Calculated properties

Within BLYP, Ti4Ni2O [Fd-3m] is found to have an incompressibility of 156 GPa.

LaB6 [Pm-3m] was studied in SCAN, where its incompressibility equals 182 GPa. Experiment gives it a bulk modulus of 170 GPa (single crystal, 200 K, ultrasonic).

Ag was studied in vdW-DF-cx, where its incompressibility equals 116 GPa. In experiments on it, the bulk modulus is 102 GPa (fcc, 298 K, from elastic constants).

rock-salt YSb [Fm-3m] was studied in PET-OMat, Reuss's bound at 300 K, on a structure that the potential relaxed and DFT didn't, where its incompressibility equals 54 GPa. Experiment gives it a bulk modulus of 58 GPa (synchrotron powder X-ray diffraction under pressure).

Within LDA, γ-TiAl [P4/mmm] is found to have an incompressibility of 128 GPa. Experimentally, TiAl (γ, P4/mmm) has a bulk modulus of 110 GPa (298 K).

MgAl2O4 spinel was studied in r2SCAN, Reuss's bound at 300 K, where its incompressibility equals 193 GPa. When MgAl2O4 (Fd-3m) is measured, the bulk modulus is 197 GPa (polycrystal, 294 K, impulse excitation).

perovskite KZnF3 (on the r2SCAN structure) was studied in RPA, where its incompressibility equals 81 GPa. Measurements on it find a bulk modulus of 77.6 GPa (from measured elastic constants).

scheelite LiGdF4 was studied in r2SCAN0, where its incompressibility equals 87 GPa. As measured, it has a bulk modulus of 76 GPa (Birch-Murnaghan fit).

CeNiC2 [Amm2] was studied in PBE0, where its incompressibility equals 148 GPa.

Ca3Cr2Si3O12 garnet was studied in BLYP, where its incompressibility equals 137 GPa. Experiment gives it a bulk modulus of 165.2 GPa (uvarovite).

skutterudite IrAs3 was studied in vdW-DF2, where its incompressibility equals 94 GPa. As measured, IrAs3 (Im-3) has a bulk modulus of 150 GPa (skutterudite).

zircon-type ErVO4 was studied in PBE+U, where its incompressibility equals 133 GPa. Measurements on it find a bulk modulus of 134 GPa (single crystal, single-crystal XRD in helium).

LuNi2B2C [I4/mmm] was studied in PET-MAD, Reuss's bound at 300 K, on a structure that the potential relaxed and DFT didn't, where its incompressibility equals 166 GPa.

Within HSE06+D3, YAlO3 perovskite is found to have an incompressibility of 220 GPa. Measurements on YAlO3 (Pnma) find a bulk modulus of 192 GPa.

AlB2-type VB2 was studied in SCAN, where its incompressibility equals 303 GPa. As measured, it has a bulk modulus of 286 GPa.

CsCl-type TiCo was studied in vdW-DF3-opt2, where its incompressibility equals 174 GPa. In experiments on it, the bulk modulus is 154 GPa.

Within PBEsol, Reuss's bound at 300 K, on the crystal relaxed again in that, Mg2Si [Fm-3m] is found to have an incompressibility of 53 GPa. In the lab, it shows a bulk modulus of 55 GPa.

thorianite (ThO2) was studied in r2SCANh, where its incompressibility equals 205 GPa. Experiment gives it a bulk modulus of 193 GPa (298 K).

Within r2SCAN, Reuss's bound at 300 K, zircon-type TbPO4 is found to have an incompressibility of 143 GPa.

Within PET-MAD, Reuss's bound at 300 K, on a structure that the potential relaxed and DFT didn't, CaPtO3 [Cmcm] is found to have an incompressibility of 151 GPa.

Nb2CAs MAX phase was studied in vdW-DF2, where its incompressibility equals 167 GPa. Experiment gives it a bulk modulus of 224 GPa (295 K, synchrotron X-ray diffraction in a diamond anvil cell to 41 GPa).

Within optB88-vdW, B1 KF is found to have an incompressibility of 35 GPa. When it is measured, the bulk modulus is 31.6 GPa (rock salt, 295 K, adiabatic, from single-crystal constants, ultrasonic pulse).

Within PBE, wurtzite CdSe [P6_3mc] is found to have an incompressibility of 45 GPa. Measurements on it find a bulk modulus of 53 GPa (wurtzite).

smithsonite (ZnCO3) was studied in revPBE, where its incompressibility equals 102 GPa. When it is measured, the bulk modulus is 124 GPa (compression equation of state).